Calculations on InCuFe2S4 (I-42m) (+1.5% biaxial strain in the (001) plane) with GGA-PBEsol yield a magnetic moment of 0.00 μ_B/atom.
With GGA-PBEsol, we obtain for ordered Y<sub>2</sub>Se<sub>0.5</sub>Te<sub>2.5</sub> (No. 12) (on the lattice of Y4STe5) an average nearest-neighbor distance of 2.955 Å and a mean bond length between the Se site and its 6 nearest neighbours of 2.957 Å.
With HSE06+D3, we obtain for C<sub>3</sub>I<sub>3</sub>N<sub>3</sub> (No. 167) (at 3 GPa) an effective mass of electrons of 0.89 m0.
Calculations on MnFeGe (No. 59) with rev-vdW-DF2+SOC yield a density of electronic states g(E) within roughly 0.2 eV on either side of the Fermi level of 0.611 states/eV per atom, a largest single-site spin moment (m<sub>max</sub>) of 2.833 Bohr magnetons and a magnitude of the largest atomic orbital magnetic moment of 0.066 Bohr magnetons.
Calculations on HfCuIn (No. 189) (+1.5% biaxial strain in the (0001) plane) with GGA-PBEsol yield a density of electronic states g(E) within roughly 0.2 eV on either side of the Fermi level of 0.443 states/eV per atom, a strain energy per atom of 3.684 meV per atom and a mean in-plane normal stress in the tension-positive convention of 2.192 GPa.
With vdW-DF2, we obtain for KGaGeO4 (I-4) (I-4 order with 33% unlike pairs) a theoretical band gap E<sub>g</sub> of 2.02 eV.
With BEEF-vdW, we obtain for PtTl<sub>2</sub>F<sub>6</sub> (No. 164) an average volume per atom of 18.9 Å^3/atom.
Calculations on Pb<sub>3</sub>Sn<sub>2</sub>HgS<sub>6</sub> (No. 12) with PBEsol0 yield a theoretical direct gap E<sub>g</sub>,dir of 1.027 eV.
Calculations on WRu<sub>3</sub>CoSi<sub>5</sub> (No. 99) with HSE yield an average volume per atom of 12.2 Å^3/atom.
With GGA-PBEsol, we obtain for Ba<sub>3</sub>Mg<sub>3</sub>In<sub>2</sub>Ga (No. 189) a second-order elastic constant C<sub>44</sub> of 21.49 GPa, a Poisson's ratio (Hill) of 0.278, a speed of sound (longitudinal, polycrystalline) of 3.225 km/s, a v<sub>t</sub> (polycrystal) of 1.787 km/s and a Debye temperature from elastic constants of 188.5 K.
With r2SCAN+rVV10, we obtain for In<sub>2</sub>ZrCl<sub>6</sub> (No. 162) (at 1.5 GPa) an average volume per atom of 28.8 Å^3/atom.
With CHGNet 0.3.0 (machine-learned potential), we obtain for CaHF (Pmmn) an average volume per atom of 13.8 Å^3/atom.
Calculations on Na<sub>2</sub>AlH<sub>5</sub> (No. 123) with HSE yield an effective mass of electrons of 0.44 m0.
Calculations on TiMo2Si3C6 (P3m1) with SCAN+rVV10 yield an average volume per atom of 11.5 Å^3/atom.
Calculations on La<sub>4</sub>CoPdSn<sub>8</sub> (No. 8) with GGA-PBEsol yield a theoretical band gap E<sub>g</sub> of 0.00 eV.
Calculations on CoCuInSb (No. 10) (+1.6% uniaxial strain along [010], other dimensions held) with GGA-PBEsol yield a density of electronic states g(E) within roughly 0.2 eV on either side of the Fermi level of 0.516 states/eV per atom, a strain energy per atom of 2.156 meV per atom and an applied uniaxial stress (σ > 0 for tension) of 2.623 GPa.
Calculations on LiZn2ScO4 (I-4) with AM05 (remark: doubtful: it includes the strain energy of another functional's geometry) yield a relative energy vs. I-42m ordering of -1.426 meV per atom.
Calculations on Fr<sub>2</sub>PtH<sub>4</sub> (No. 139) with r²SCAN yield a formation energy from the elements of -0.44 eV atom⁻¹.
With GGA-PBEsol, we obtain for Mg<sub>4</sub>Co<sub>8</sub>Al<sub>3</sub>Si (No. 221) a bulk modulus of 156 GPa.
Calculations on Ti<sub>3</sub>Ru<sub>4</sub>Sb (No. 166) with RPA@r2SCAN yield a formation energy from the elements of -0.66 eV atom⁻¹.
With GGA-PBEsol, we obtain for SrMn<sub>7</sub>O<sub>12</sub> (No. 204) (-2% biaxial strain in the (001) plane) a magnetic moment of 1.32 μ_B/atom.
Calculations on CrPt<sub>6</sub>P (No. 123) with optPBE-vdW yield a magnetic moment of 0.48 μ_B/atom.
Calculations on Zr6CrSb2 (P-62m) with OFR2 yield a formation energy from the elements of -0.46 eV atom⁻¹.
Calculations on LuIn<sub>2</sub> (No. 191) with SevenNet-l3i5 (machine-learned potential) yield a formation energy from the elements of -0.32 eV atom⁻¹.
Calculations on Zr4W (I4/m) with HSE yield a formation energy from the elements of 0.11 eV atom⁻¹.
Calculations on ordered Mg<sub>0.25</sub>Zn<sub>0.75</sub>S<sub>0.5</sub>Se<sub>0.5</sub> (No. 160) with HSE yield an average volume per atom of 22.2 Å^3/atom.
Calculations on K2MnFeF7 (Imma) with r²SCAN yield a magnetic moment of 0.00 μ_B/atom.
With PET-OMat-S (machine-learned potential), we obtain for TaCrW<sub>2</sub>C<sub>3</sub> (No. 160) an average volume per atom of 11.1 Å^3/atom.
With BLYP, we obtain for BaIrSn (P4/nmm) (on the lattice of BaIrGe) a density of electronic states g(E) within roughly 0.2 eV on either side of the Fermi level of 0.771 states/eV per atom.
With r²SCAN, we obtain for V2Pt3 (Cmcm) (on the lattice of V2Ni3) a density of electronic states g(E) within roughly 0.2 eV on either side of the Fermi level of 0.674 states/eV per atom, an isotropic shear modulus μ (Hill approximation) of 230.9 GPa, a Young's modulus (Voigt–Reuss–Hill average) of 620.4 GPa, a Poisson's ratio (Hill) of 0.344, a speed of sound (longitudinal, polycrystalline) of 6.985 km/s and a v<sub>t</sub> (polycrystal) of 3.410 km/s.
Calculations on ordered Cd<sub>0.25</sub>Zn<sub>0.75</sub>S (No. 121) with SOGGA yield a theoretical direct gap E<sub>g</sub>,dir of 1.760 eV. Experiment gives Cd0.25Zn0.75S (alloy, P63mc) a band gap of 3.2 eV (film, optical absorption).
With GGA-PBEsol, we obtain for Ni5In3 (Cmmm) an average volume per atom of 13.7 Å^3/atom.